Computed values

Formula, Symmetry, System, Functional, Atomic volume [Å3/atom], lab value
zinc-blende CdSe, F-43m, +1.6% biaxial strain in the (111) plane, PBEsol, 28.7, unstrained CdSe (P63mc): volume 28.05 Å³/atom (diffraction)